First-principles data

## AlTi2VO6 (R3)
r2SCAN results
calculated min. direct gap: 0.30 eV

## Sc2RuCl (P4/mmm)
a learned potential, on a structure that the potential relaxed and DFT didn't results
V_MLIP (MLIP-relaxed geometry, not DFT-relaxed): 18.74 Å3/atom
ΔE_f with both energy and relaxation from an ML potential instead of DFT: -0.939 eV atom⁻¹
MLIP energy above competing phases (MLIP-relaxed structure, no DFT relaxation): 226 meV per atom

## Ba3(O2)4 (P-1)
r2SCAN results
formation energy: -1.7 eV atom⁻¹

## vanadyl arsenate (P4/n)
r2SCAN+rVV10 results
volume per atom: 12 Å3/atom
experiment: VO(AsO4) (P21/c): volume = 11.92 Å³/atom (298 K, diffraction)

## LiNi5Sn3 (P6322)
r2SCAN results
bulk elastic modulus: 136 GPa

## Ca2C3H3Br4 (P-3)
r2SCAN results
theoretical density: 2.89 g/cm3
decomposition energy (negative if stable): 28 meV per atom
cohesive energy: 4.49 eV atom⁻¹

## Sn2Ta3HS6 (P63/mcm)
r2SCAN+rVV10 results
volume per atom: 20 Å3/atom

## sinhalite (MgAlBO4)
r2SCAN+rVV10 results
total magnetic moment per atom: 0.0 μ_B/atom

## RbBaTa2Nb3O9 (P4mm)
r2SCAN results
volume per atom: 13 Å3/atom

## Ag2Pt3HfSe6 (Cm)
r2SCAN results
theoretical density: 9.46 g/cm3
decomposition energy (negative if stable): 25 meV per atom
cohesive energy: 4.32 eV atom⁻¹
density of states at the Fermi level: 0.01 per eV per atom

## BiGa(BO3)2 (R-3), (10-17) face
r2SCAN results
surface energy γ: 0.7 J/m^2

## Ni2Cu5Sn4Sb4 (P-3m1)
r2SCAN results
volume per atom: 19 Å3/atom